[DFT (LDA)] In3Sn2 (#164): atomic volume = 28 Å3/atom
[optB88-vdW] SrZn (#166): atomic volume = 34 Å3/atom
[PET-OMAD-S (machine-learned potential)] MgZn2S2Te (Imm2), -0.8% uniaxial strain along [100]: atomic volume = 23 Å3/atom
[r²SCAN+SOC] Ta2Al3Sn (#69): atomic volume = 22 Å3/atom
[HSE06+D3(BJ)] InTe (#160), -4.5% biaxial strain parallel to (0001): atomic volume = 32 Å3/atom; vs experimental value: unstrained InTe (Fm-3m): volume = 29.22 Å³/atom (diffraction)
[DFT (r2SCAN)] AcZn2PAs2N2 (#42): atomic volume = 18 Å3/atom
[hybrid DFT (HSE06)] ordered In0.5Ga0.5S (#11): atomic volume = 29 Å3/atom
[HSEsol] YScAu (#107): atomic volume = 24 Å3/atom
[PBEsol+D3] BiAlF6 (R-3), at 16 GPa: atomic volume = 11 Å3/atom
[SevenNet-0+D3(BJ) (machine-learned potential)] HfSn3S3Se5 (#156), under uniaxial strain of +0.5% in the [11-20] direction: atomic volume = 24 Å3/atom
[DFT-PBEsol] CsRb2KH4 (P4/mmm), -3% biaxial strain in the (001) plane: atomic volume = 25 Å3/atom
[DFT-PBEsol] Ta3Ag2 (#69): atomic volume = 17 Å3/atom
[DFT-PBEsol] TaIrRuAl (#160): atomic volume = 15 Å3/atom
[DFT-PBEsol] rock-salt TiC, under uniaxial strain of +2% in the [111] direction: atomic volume = 10 Å3/atom; vs experimental value: unstrained TiC (Fm-3m): volume = 10.13 Å³/atom (diffraction)
[SevenNet-0 (machine-learned potential)] MgZn2As2 (C2/m): atomic volume = 20 Å3/atom
[hybrid DFT (HSE06)] rhombohedral perovskite LaCuO3, -0.5% biaxial strain parallel to (10-10): atomic volume = 12 Å3/atom; vs experimental value: unstrained LaCuO3 (R-3c): volume = 11.54 Å³/atom (diffraction)
[BEEF-vdW] Ba2LaNbO6 (#87): atomic volume = 17 Å3/atom; vs experimental value: Ba2LaNbO6 (C2/m): volume = 16.10 Å³/atom (diffraction)
[DFT-PBEsol] CaSe2 (#15): atomic volume = 25 Å3/atom
[DFT (r2SCAN)] Sr2CaCo3Si6 (C2/m): atomic volume = 18 Å3/atom
[PET-OMat-S (machine-learned potential)] Cd5Sn3Se8 (#166): atomic volume = 25 Å3/atom
[sX-LDA] PbS2 (Pnnm): atomic volume = 27 Å3/atom
[DFT (r2SCAN)] CaMg (#221): atomic volume = 31 Å3/atom
[hybrid DFT (HSE06)] Ta3C2 (P-3m1): atomic volume = 13 Å3/atom
[DFT (r2SCAN)] KNa3C4N4 (#6): atomic volume = 29 Å3/atom